When K2CdSbH (P21/m) is calculated with HSE06, the calculated band gap is 1.52 eV.
We ran HSE12s on a (110)-oriented surface of MgAg2Cu (Fm-3m, cubic) (thickness t = 6.7 Å) and found that its calculated band gap is 0.00 eV.
We ran HSE06+D3(BJ) on ZrW2MoSe7S (Pm) and found that its calculated band gap is 0.00 eV.
When a (110)-oriented surface of Hf5Fe4Ga (P4/mmm, tetragonal) (thickness t = 8.8 Å) is calculated with PBEsol, the calculated band gap is 0.00 eV.
When ordered GaTe0.5Se0.5 (P2/m, monoclinic) is calculated with HSE12, the calculated band gap is 1.36 eV. When GaTe0.5Se0.5 (alloy, monoclinic, C2/m) is measured, the band gap is 1.8 eV (nanostructure, photoluminescence).
We ran LDA on a (10-10)-oriented surface of Ni5Al (P-62m, hexagonal) (thickness t = 14.9 Å) and found that its calculated band gap is 0.00 eV.
We ran HSE06 on the (010) surface of Y2ScRh3 (Cmmm) (14.1 Å film) and found that its calculated band gap is 0.00 eV.
We ran HSE12s on the (0001) surface of La2Pd6B (P-3m1) (15.9 Å film) and found that its calculated band gap is 0.00 eV.
We ran HSE06 on the (10-11) surface of AlB2-type TaB2 (P6/mmm) (8.3 Å film) and found that its calculated band gap is 0.00 eV. In experiments on bulk TaB2 (P6/mmm), the band gap is 0 eV (metallic, no gap).
We ran optPBE-vdW on a (110)-oriented surface of MnAu2Ga (Fm-3m, cubic) (thickness t = 4.5 Å) and found that its calculated band gap is 0.00 eV.
We ran HISS on a (11-20)-oriented surface of SrCaNiZn (R3m, rhombohedral) (thickness t = 4.2 Å) and found that its calculated band gap is 0.00 eV.
We ran TASK on Sr2Pt8Sb5P7 (P1) and found that its calculated band gap is 0.42 eV.
When ordered Ge0.25Si0.75 (P-4m2, tetragonal) is calculated with r2SCAN, the calculated band gap is 0.68 eV.
When a (110)-oriented slab of Pt2Ag3 (~9 Å thick ({210} of the parent cubic lattice), outermost Ag replaced by Au) is calculated with N12, the calculated band gap is 0.00 eV.
When a (111)-oriented surface of Y2FeGa6 (Fm-3m, cubic) (thickness t = 9.9 Å) is calculated with PBEsol, the calculated band gap is 0.00 eV.
We ran PBEsol on LuLi2Ag3 (P-3m1, trigonal) and found that its calculated band gap is 0.00 eV.